First-principles data

NiAsO4 (I41md) was studied in WC, where its largest atomic spin magnetic moment equals 0.812 Bohr magnetons.

Ca7CuPt2O12 (C2) was studied in r2SCAN+D3(BJ), where its largest atomic spin magnetic moment equals 0.626 Bohr magnetons.

Within BEEF-vdW, the (001) surface of MgFeF4 (C2/c) (3.6 Å film) is found to have a largest atomic spin magnetic moment of 3.650 Bohr magnetons.

The (110) facet of TiVRhGa (F-43m) (t_film = 6.5 Å) was studied in HSE06, where its largest atomic spin magnetic moment equals 2.543 Bohr magnetons.

Ce2SeF4 (R-3m) was studied in PBEsol+SOC (remark: doubtful: the moment doesn't fit the electron count, so bands are partly filled on this k-mesh), where its largest atomic spin magnetic moment equals 0.900 Bohr magnetons and its maximum absolute local orbital moment equals 1.095 Bohr magnetons.

In experiments on NiMoO4 (C2/m), the ordered moment is 1.45 μB (for Ni, 1.5 K, neutron powder diffraction). Within PBEsol+SOC, wolframite-type NiMoO4 (remark: not the ground state) is found to have a largest atomic spin magnetic moment of 1.488 Bohr magnetons and a maximum absolute local orbital moment of 0.147 Bohr magnetons.

Within r²SCAN, the (010) facet of FeCr2Se4 (C2/m) (t_film = 9.0 Å) is found to have a largest atomic spin magnetic moment of 3.414 Bohr magnetons.

The (110) facet of brannerite UTi2O6 (t_film = 3.4 Å) was studied in HSE06, where its largest atomic spin magnetic moment equals 1.601 Bohr magnetons.

MgPdCuO4 (Imma) was studied in LDA (remark: doubtful: the moment doesn't fit the electron count, so bands are partly filled on this k-mesh), where its largest atomic spin magnetic moment equals 0.499 Bohr magnetons.

Ba2SrLaRuZnO8 (Amm2) was studied in HSE06, where its largest atomic spin magnetic moment equals 2.098 Bohr magnetons.

H2CuSe2O6 (P21/c) was studied in PBEsol (remark: not the ground state), where its largest atomic spin magnetic moment equals 0.621 Bohr magnetons.

The (11-20) facet of La2CoAlO6 (R-3) (t_film = 5.4 Å) was studied in EV93, where its largest atomic spin magnetic moment equals 1.652 Bohr magnetons.